Formula	Symmetry	Case	Functional	Remark	Cell volume per atom [Å^3/atom]	experiment
Cd4BeS5	No. 82	at 2 GPa	r²SCAN+D4	-	21.8	-
HfZr2S3Se3	P3m1	-	r²SCAN+D3(BJ)	-	24.0	-
Ga2Cu2STe3	No. 5	+1% biaxial strain in the (001) plane	PET-MAD-S 1.6 (machine-learned potential)	-	25.2	-
AgRbBr2	No. 129	-	mBEEF	-	35.7	-
GaTi6As2	No. 189	-	AM05	-	15.7	-
Al2In2PAsSb2	Cm	-1.5% uniaxial strain along [100]	BEEF-vdW	-	29.0	-
Zn3Hg2S3Te2	No. 8	-	PET-OMat-S (machine-learned potential)	-	26.1	-
In6Sb3Te2Se	No. 12	-	LDA+SOC	-	26.7	-
HgZn2Pb3Te6	No. 12	-	HSEsol	-	28.5	-
AlBP2	P-4m2	-	DFT-r2SCAN	-	15.8	-
InAl2P3	No. 182	-2.4% biaxial strain in the (10-10) plane	GFN1-xTB (tight binding)	-	18.4	-
Ca3ZnO4	Pm	-	mBEEF	-	15.8	-
Sr4SSe3	P4/mmm	-	DFT-r2SCAN	-	30.1	-
Sn4AgCo2	No. 166	-	DFT-HSE06	-	19.3	-
Zn4HgTe5	No. 119	at 6 GPa	SevenNet-0 (machine-learned potential)	-	27.6	-
Pt2TiZrSi2	No. 115	-	r²SCAN+D3(BJ)	-	17.7	-
GaInSSe	No. 160	-3% biaxial strain in the (0001) plane	vdW-DF3-opt1	-	23.9	-
Mo5Nb3	No. 65	-	PET-MAD-S 1.6 (machine-learned potential)	-	16.5	-
Rb3KBr2Cl2F4	No. 38	-	DFT-r2SCAN	-	25.1	-
LaCo2Ag	P4/mmm	-	SCAN+rVV10	doubtful: it relaxed to a cell whose proportions differ from the given one's by over 8%	18.7	-
PbSnTe2	R3m	-	DFT (LDA)	-	32.4	-
GaYLaSi	No. 38	-	DFT-PBEsol	-	24.0	-
Pd5AgS	P4/mmm	-	DFT (LDA)	-	14.7	-
Cu3TlSeS	No. 12	-	DFT-HSE06	-	19.6	-
CaSiPAs	No. 24	-	PET-MAD-S 1.6 (machine-learned potential)	-	22.9	-
monoclinic NbAlO4	-	-	PET-MAD-S 1.6+D3(BJ) (machine-learned potential)	-	11.7	-
Bi2HgInAs2	No. 6	-	SOGGA	-	25.7	-
In3Au6Nb2Ta	No. 65	-	PET-OMAD-S (machine-learned potential)	-	18.1	-
GaAl2Zn6V3	No. 12	-0.75% biaxial strain in the (001) plane	DFT-r2SCAN	-	13.6	-
C2NbMo3	P-3m1	-	PET-MAD-S 1.6 (machine-learned potential)	-	12.9	-
L10 CuAu	-	-1.6% uniaxial strain along [001]	revTPSS	-	14.1	unstrained CuAu (P4/mmm): volume = 14.39 Å³/atom (diffraction)
Ag2TeF6	R-3	-	r²SCAN+D3(BJ)	-	14.8	-